According to PBEsol+D3(BJ), the (100) surface of Ga3Al2P2As3 (Imm2) (6.0 Å film) has an ionisation energy of 5.36 eV.
According to PBE, the (11-20) surface of PtAu (P-6m2) (12.5 Å film) has an electron work function of 5.17 eV.
According to optB88-vdW, the ordered Sn0.5Ge0.5O2(100) surface (P-42_1m, no. 113) (6.9 Å thick film) has an electron affinity of 6.47 eV.
At the vdW-DF-cx level, the Si3CSn2(010) surface (Imm2, no. 44) (5.9 Å thick film) (remark: doubtful: it includes the strain energy of another functional's geometry) shows an E_surf of 1.07 J/m².
According to PBE+D3(BJ), the (11-20) surface of Al4P3As (R3m) (3.9 Å film) has a computed Eg of 2.19 eV.
At the PBEsol level, the TiMoSi2(110) surface (P2_1/m, no. 11) (9.2 Å thick film) shows an electron work function of 3.77 eV.
At the PBEsol level, MgScGaO4 (R3m) shows a computed width of the largest electronic gap close to EF of 3.223 eV and a computed gap between the highest occupied and lowest unoccupied levels of 3.223 eV.
According to PBEsol, an In_Mg center in MgSnAs2 (R3m, no. 160) (substituted fraction x = 1/7) has a ΔE_sub of 0.32 eV.
According to PET-MAD-S 1.6 (machine-learned potential), the (010) surface of HfTiSi4 (Amm2) (3.6 Å film) has an E_surf of 1.91 J/m².
According to PBE, the MnFeTe2(11-20) surface (P-3m1, no. 164) (6.2 Å thick film) has an E_surf of 0.62 J/m².
At the PBE+D3 level, the orthorhombic MgSiN2(100) surface (7.9 Å thick film) shows an electron affinity of 2.35 eV.
According to HSE06, Ga substituting for Ge in Ge3Si3N8 (P-6) (1 in 6) (remark: doubtful: the moment doesn't fit the electron count, so bands are partly filled on this k-mesh) has a computed width of the largest electronic gap close to EF of 3.686 eV, a computed gap between the highest occupied and lowest unoccupied levels of 0.000 eV, a net spin magnetic moment per cell of 0.500 μ_B and a largest on-site spin moment of 0.255 μ_B.
At the PBE level, the Ta2HfSi6(001) surface (C222, no. 21) (6.6 Å thick film) shows a density of electronic states g(E) within roughly 0.2 eV on either side of the Fermi level of 0.927 states/eV per atom.
According to r2SCAN, a Se_P center in B6P (R-3m, no. 166) (substituted fraction x = 1/4) has a net spin magnetic moment per cell of 0.998 μ_B and a largest on-site spin moment of 0.335 μ_B.
According to PET-MAD-S 1.6 (machine-learned potential), a neutral B-on-Al antisite (site 2 of 2) in AlB2As2P (P3m1) (48-atom cell, from the pure elements) has a formation energy E_f of 0.62 eV.
According to PBE0, a Cd_Ga center (site 3 of 3) in ordered In0.5Ga0.5N (P3m1, no. 156) (substituted fraction x = 1/9) has a computed width of the largest electronic gap close to EF of 1.158 eV and a computed gap between the highest occupied and lowest unoccupied levels of 0.000 eV. Experiment gives In0.5Ga0.5N (alloy, wurtzite, P63mc) a band gap of 1.75 eV (film, 295 K, optical absorption).
At the HSE06 level, the γ-LiAlO2(001) surface (7.8 Å thick film) shows an electron affinity of 2.08 eV.
According to r²SCAN+rVV10, Bi3Se4 (R-3m, no. 166) has a cell volume per atom of 29.1 A^3/atom. In experiments on it, the volume is 29.67 Å³/atom (diffraction).
At the PBE level, a Zr_Si^0 center in beta-ZrSi (Zr-rich environment, 28 atoms per supercell) shows a formation energy E_f of 2.13 eV.
At the PBEsol level, the (100) surface of Li2Sn5 (P4/mbm) (15.3 Å film) shows an E_surf of 0.57 J/m².
According to PBEsol, the (100) surface of BaIn4 (I4/mmm) (9.9 Å film) has an electron work function of 3.77 eV.
At the HSE06 level, a neutral Ge vacancy (site 1 of 5) in Ge5Si9 (P1) (28-atom cell) shows a computed gap between the highest occupied and lowest unoccupied levels of 0.000 eV.
At the PBE level, the PtNi3(001) surface (C2/c, no. 15) (7.3 Å thick film) shows a computed Eg of 0.00 eV.
At the MACE-MPA-0 (machine-learned potential) level, a Zn_Al center in Al2Cu (P-3m1, no. 164) (substituted fraction x = 1/18) shows a ΔE_sub of 0.11 eV.